DFT results

AlGaS3 (space group Cc); GGA-PBEsol; compression modulus: 31 GPa
thallium iron bromide TlFeBr3 (space group Pnma), (010) face, slab thickness = 3.8 Å; PBEsol+SOC; electron affinity (EA): 4.52 eV
ordered LaIn0.5Ga0.5 (space group P4/mmm); GGA-PBEsol (remark: without LO-TO splitting); ω_max(Γ): 120 cm⁻¹
scandium rhodium arsenide ScRhAs (space group P-62m); MS0; average DOS within approximately ±0.2 eV of the Fermi level: 0.670 states/eV per atom
Ce2N2Se (10-11) surface (space group P-3m1), slab thickness = 15.1 Å; HSE; surface formation energy: 1.25 J/m^2
PdAu3In3Sn3 (space group P3m1), neutral Au vacancy (next to 1 Au, 1 In and 6 Sn), 30-atom cell; GGA-PBEsol; average DOS within approximately ±0.4 eV of the Fermi level: 0.364 states/eV per atom
gold copper tin telluride Au2CuSnTe4 (space group I-42m), neutral H at an interstitial site (H_i), 32-atom supercell; GGA-PBEsol; average DOS within approximately ±0.4 eV of the Fermi level: 0.344 states/eV per atom
wolframite-type gallium tantalate (space group P2/c); r²SCAN; unit-cell parameter a: 4.594 Å; unit cell dimension b: 5.575 Å; cell length c: 4.966 Å; β (conventional cell): 90.53 degrees; vs observed: a = 4.592, b = 5.569, c = 4.965 Å (powder, Rietveld refinement, on the paper's own axes)
Mg2NiAg intermetallic (space group P4/mmm); GGA-PBEsol; elastic-constant Debye temperature TD: 323.6 K
Fe2CoNi3 intermetallic (space group Cmmm); GGA-PBEsol; ΔHf: -0.05 eV per atom
vanadium cobalt germanide VCoGe (space group Pnma), (100) face, slab thickness = 8.9 Å; PET-OMAD-S (machine-learned potential); surface formation energy: 2.32 J/m^2
Ca3Ni2Ga3 intermetallic (space group P-1), neutral vacancy on the Ca sublattice (VCa) (14-fold site), relative to the pure elements, supercell of 32 atoms; r²SCAN; defect formation enthalpy ΔHf: 2.22 eV